Simulation summary

With revTPSS, we obtain for Y6PbGe3Si4 (No. 1) (-4.5% biaxial strain in the (001) plane) an average DOS within approximately ±0.4 eV of the Fermi level of 0.412 states/eV per atom.
With LDA, we obtain for MgMoN2 (No. 156) (P3m1 order with 25% unlike pairs) an average DOS within approximately ±0.4 eV of the Fermi level of 0.304 states/eV per atom.
With r²SCAN, we obtain for NiCu10Al3 (P3m1) (at 8 GPa) (remark: doubtful) an average DOS within approximately ±0.4 eV of the Fermi level of 0.368 states/eV per atom.
With WC, we obtain for YAu3As2 (No. 12) an average DOS within approximately ±0.4 eV of the Fermi level of 0.213 states/eV per atom.
With HSE06, we obtain for Mn2Ag2AsS6 (No. 12) (spins ferromagnetic) an average DOS within approximately ±0.4 eV of the Fermi level of 0.199 states/eV per atom, a spin polarization near the Fermi level of 98.27 % and a highest spin magnetic moment among all atomic sites of 3.540 Bohr magnetons.
With optPBE-vdW, we obtain for Mo3TaS7Te (No. 6) an average DOS within approximately ±0.4 eV of the Fermi level of 0.356 states/eV per atom.
With MS1, we obtain for Sr2Cr3As2O2 (No. 139) (spins ferromagnetic) an average DOS within approximately ±0.4 eV of the Fermi level of 0.359 states/eV per atom, a spin polarization near the Fermi level of -22.68 % and a highest spin magnetic moment among all atomic sites of 3.308 Bohr magnetons. Experiment gives Sr2Cr3As2O2 (I4/mmm) an ordered moment of 2.19 μB (for Cr, 4 K, neutron powder diffraction).
Calculations on NbPd6Cu (No. 38) (+2% biaxial strain in the (010) plane) with r²SCAN yield an average DOS within approximately ±0.4 eV of the Fermi level of 0.699 states/eV per atom, a strain-induced change in total energy of 11.32 meV per atom and a direction-averaged in-plane stress σip (positive for tension) of 5.952 GPa.
With vdW-DF-cx, we obtain for PdPtB (No. 31) an average DOS within approximately ±0.4 eV of the Fermi level of 0.269 states/eV per atom.
With mTASK, we obtain for LuWO4 (No. 15) an average DOS within approximately ±0.4 eV of the Fermi level of 0.327 states/eV per atom.
Calculations on Ta11W (Cmmm) with PBEsol yield an average DOS within approximately ±0.4 eV of the Fermi level of 1.207 states/eV per atom.
With HSE12s, we obtain for Os4O5 (No. 63) (on the lattice of Fe4O5) an average DOS within approximately ±0.4 eV of the Fermi level of 0.395 states/eV per atom.
Calculations on VMo2NbO8 (P2/m) (-0.5% biaxial strain in the (100) plane) with r²SCAN yield an average DOS within approximately ±0.4 eV of the Fermi level of 0.557 states/eV per atom, a strain-induced change in total energy of 0.566 meV per atom and a direction-averaged in-plane stress σip (positive for tension) of -1.440 GPa.
With rev-vdW-DF2, we obtain for PtSSe (P3m1) (+1% uniaxial strain along [11-20], other dimensions held) an average DOS within approximately ±0.4 eV of the Fermi level of 0.263 states/eV per atom, a strain-induced change in total energy of 1.052 meV per atom and a tension-positive uniaxial stress of 1.833 GPa.
Calculations on Ni7PtAl4 (No. 6) with rMS-RPBEl yield an average DOS within approximately ±0.4 eV of the Fermi level of 0.591 states/eV per atom.
With SCAN+rVV10, we obtain for Cs2KRuC6N6 (No. 225) an average DOS within approximately ±0.4 eV of the Fermi level of 0.278 states/eV per atom, a spin polarization near the Fermi level of -87.28 % and a highest spin magnetic moment among all atomic sites of 0.704 Bohr magnetons.